Ge8SiC (Imm2, no. 44), -3.6% biaxial strain in the (001) plane by DFT-PBEsol (remark: without LO-TO splitting) => highest Γ-point phonon frequency 517 1/cm
CsRb2MgI5 (Immm) by DFT-PBEsol => bulk modulus K 13 GPa
thallium tantalum selenide (Tl3TaSe4) (I-43m, no. 217) by SOGGA11 (remark: without LO-TO splitting) => highest Γ-point phonon frequency 269 1/cm
AgAu2TlTiS4 (P-42m, no. 111) by vdW-DF-cx => E_f -0.48 eV/atom
Al3B2As5 (Imm2, no. 44), +1.5% biaxial strain in the (100) plane by rev-vdW-DF2 => calculated E_g^dir 0.777 eV
SnGe (Pmna, no. 53), +1% uniaxial strain along [010] by DFT-PBEsol => lowest Γ-point phonon frequency excluding acoustic modes (imaginary reported as negative) 33.27 1/cm
Ga3BN4 (P-43m) by DFT (LDA) => calculated electronic band gap 2.62 eV
Sr2PdH4 (I4/mmm, no. 139), on the lattice of Ca2PdH4 by DFT-HSE06 => calculated E_g^dir 1.917 eV
MgMn3AuSn (R3m, no. 160) by DFT-r2SCAN (remark: not the ground state; doubtful) => N(E) within ~0.4 eV of E_F 1.048 states/eV per atom, max. Γ phonon freq. (computed cell) 264.8 1/cm
BaBi2Al2O7 (R32, no. 155) by r2SCAN+rVV10 (remark: doubtful: it includes the strain energy of another functional's geometry) => E_f -2.50 eV/atom
Fe2Ga2Si (C2/m, no. 12) by DFT-PBEsol (remark: doubtful: two programs disagree under PBEsol) => N(E) within ~0.4 eV of E_F 0.962 states/eV per atom
copper metasilicate (CuSiO3) (Pmma, no. 51) by r2SCAN+rVV10 (remark: not the ground state) => calculated electronic band gap 1.36 eV; vs measured: CuSiO3 (dehydrated dioptase, R-3): band gap = 3.52 eV (powder, 300 K, UV-VIS reflectance)
BaBi2O4 (C2/m), -1.2% biaxial strain in the (100) plane by PET-OMAD-S+D3(BJ) (machine-learned potential) => average volume per atom 17.3 Å^3/atom
LiScIrAs (F-43m) by DFT (LDA) => calculated electronic band gap 0.00 eV
SrBe2As2 (I4/mmm, no. 139) by PBEsol+D3 (remark: doubtful: it includes the strain energy of another functional's geometry) => E_f -0.62 eV/atom
AgZrTa (Cmme, no. 67) by DFT-HSE06 => calculated electronic band gap 0.00 eV
Sc2IrCo (Fm-3m, no. 225) by PET-OMat-S (machine-learned potential) => E_f -0.72 eV/atom
iron monoaluminide (FeAl) (Pm-3m, no. 221) by DFT-HSE06 (remark: doubtful; without LO-TO splitting) => highest Γ-point phonon frequency 328 1/cm
hafnium monosilicide (HfSi) (P63/mmc, no. 194) by DFT-r2SCAN => ρ_calc 7.219 g cm⁻³, mean NN distance 2.613 Å, cell length a 4.583 Å, c 5.225 Å, d_min(Hf–any atom) 2.613 Å; vs measured: HfSi (Pnma): density = 10.28 g/cm³ (X-ray)
NaSnAs (P63mc) by rev-vdW-DF2 => G_Hill 17.06 GPa, polycrystalline Young's modulus (Hill) 42.57 GPa, C11 64.83 GPa, C12 15.40 GPa, C13 17.14 GPa
NaMgAsO4 (I-4, no. 82) by DFT-PBEsol => bulk modulus K 45 GPa
KCaP (P4/nmm, no. 129) by PET-MAD-S 1.6 (machine-learned potential) => E_f -0.78 eV/atom
TiNbMo3 (R3m, no. 160) by DFT-PBEsol => average volume per atom 15.7 Å^3/atom
Ba4PBiO (I4mm, no. 107) by DFT-HSE06 => average volume per atom 35.0 Å^3/atom